Calculated properties

crystal, symmetry, case, functional, V/N [Å3/atom], measured
rhombohedral TaVMoC2, #160, -, PET-OMAD-S (machine-learned potential), 11.2, -
matlockite PbFCl, -, -, DFT (r2SCAN), 20.4, volume 20.40 Å³/atom (diffraction)
W3Mo2, C2/m, +1% biaxial strain in the (010) plane, EAM (force field), 16.1, -
monoclinic ScGa2BP4, #6, -, DFT (PBEsol), 19.1, -
orthorhombic CaFeOS, #36, at 4 GPa, DFT (PBE), 16.0, "CaFeOS (P63mc) at ambient pressure: volume 17.29 Å³/atom (293 K, diffraction)"
rhombohedral CSi3, #160, -, DFT (PBE), 14.8, -
cubic GeTe, #225, -, DFT (r2SCAN), 26.6, volume 27.27 Å³/atom (diffraction)
TiPtCo2Si4, Pm, at 10 GPa, revPBE, 13.3, -
rhombohedral Zn3GeO4, #160, -1% biaxial strain in the (0001) plane, rev-vdW-DF2, 12.4, -
rhombohedral YTaS2, #166, -, DFT (PBE), 18.2, -
cubic NiPd2In, #216, -, DFT (PBE), 15.6, -
rock-salt PbTe, -, at 1 GPa, DFT (LDA), 31.4, PbTe (Fm-3m) at ambient pressure: volume 33.73 Å³/atom (diffraction)